First-principles data

Task: estimate the GGA-PBE result for GeSi5 in #44.
Answer: lowest zone-center optical phonon frequency (negative if imaginary) 118.5 cm-1

Task: estimate the GGA-PBE result for FeCr2CSn in P4/mmm.
Answer: calculated energy gap 0.00 eV

Q: What does PET-OMat-S (machine-learned potential) give for CrNiTe2 in R3m?
A: The E_f is 0.06 eV/atom.

When Zn3MgO4 (alloy, P63mc) is measured, the band gap is 3.83 eV (film, optical absorption).
Q: What does r²SCAN give for Zn3MgO4 in #8 (+1.8% shear strain between [010] and [100])?
A: The calculated energy gap is 1.80 eV.

Task: estimate the LDA result for CuW in #123.
Answer: DOS near E_F (about ±0.2 eV) 0.733 states/eV per atom and mean magnitude of the group velocity on the Fermi surface 5.232 10⁵ m/s

Task: estimate the LDA result for hcp Cu in #194.
Answer: DOS near E_F (about ±0.2 eV) 0.311 states/eV per atom and mean magnitude of the group velocity on the Fermi surface 10.17 10⁵ m/s

Q: What does revTPSS give for CuAgGeTe3 in #8 (remark: doubtful: it includes the strain energy of another functional's geometry)?
A: The E_f is 0.02 eV/atom.

Task: estimate the GGA-PBEsol result for CdMgGe2P4 in #82 (+1.2% biaxial strain in the (001) plane).
Answer: a-axis length 5.802 Å, lattice parameter c 10.54 Å, density 3.798 g/cc, mean nearest-neighbor separation 2.388 Å, distance from magnesium to the closest atom in its first coordination shell 2.535 Å and longest Mg bond length in the first coordination shell 2.535 Å

In experiments on AlN (wurtzite, P63mc), the bulk modulus is 210 GPa (derived from measured elastic constants).
Q: What does PET-OMat-S+D3(BJ) (machine-learned potential) give for AlN in F-43m?
A: The compression modulus is 198 GPa.

Q: What does MACE-MPA-0 (machine-learned potential) give for SnZrBa2O6 in #123 (remark: without LO-TO splitting)?
A: The highest optical phonon frequency at Γ is 687 cm-1.

Q: What does SevenNet-0 (machine-learned potential) give for WVGe2Si2 in #123 (+2% biaxial strain in the (001) plane)?
A: The strain energy E_s is 8.548 meV/atom and the average in-plane stress (σ_xx + σ_yy)/2 (tensile > 0) is 4.723 GPa.

Q: What does rVV10 give for Hg2TeO3 in #28?
A: The E_f is -0.67 eV/atom.

Task: estimate the PET-MAD-S 1.6 (machine-learned potential) result for Al2Ga2InP5 in #160.
Answer: lowest zone-center optical phonon frequency (negative if imaginary) 49.91 cm-1

Q: What does GGA-PBEsol give for orthorhombic CaCl2 in #58?
A: The θ_D^el is 257.5 K.

When MnNa6Cl8 (Fm-3m) is measured, the volume is 23.59 Å³/atom (diffraction).
Q: What does GGA-PBEsol give for MnNa6Cl8 in #225?
A: The volume per atom is 23.1 Å³ per atom.

Task: estimate the optB86b-vdW+U result for ZnMgO2 in #164.
Answer: volume per atom 9.2 Å³ per atom